Computed values

[HSE06] Ag3PS4 (silver tetrathiophosphate) (Pmn21, no. 31), [001]–[010] shear strain: +6.75%: calculated VBM–CBM gap = 2.29 eV; vs experimental value: unstrained Ag3PS4 (Pmn21): band gap = 2.43 eV (powder, diffuse reflectance)